Computed values

GeSiO₄ (I4̄), -0.75% isotropic strain within the (110) plane / PET-OMat-S (machine-learned potential) / volume 15.8 Å³/atom
Cd2Ge2N3Br3 (R3) / PBEsol / volume 18.0 Å³/atom
aluminum tantalum niobium oxide (Al₂TaNbO₈) (Cm), -1% isotropic strain within the (001) plane / PBE / volume 12.2 Å³/atom
indium gold oxide (InAuO) (P4/mmm) / SevenNet-l3i5 (machine-learned potential) / volume 17.0 Å³/atom
W-Mo-Al compound WMoAl₁₀ (P312), under 4 GPa / PET-OMat-S (machine-learned potential) / volume 15.0 Å³/atom
potassium sodium titanium oxide (KNaTiO₃) (C2/c), +1.5% axial strain in the [010] direction / PET-OMAD-S (machine-learned potential) / volume 14.3 Å³/atom
Fe₄C₂AsCl (P6̄m2) / PBEsol / volume 10.7 Å³/atom
scandium aluminum oxide (ScAlO₃) (C2/m) / PBE / volume 10.7 Å³/atom [experimental value: ScAlO3 (Pnma): volume 9.30 Å³/atom (293 K, diffraction)]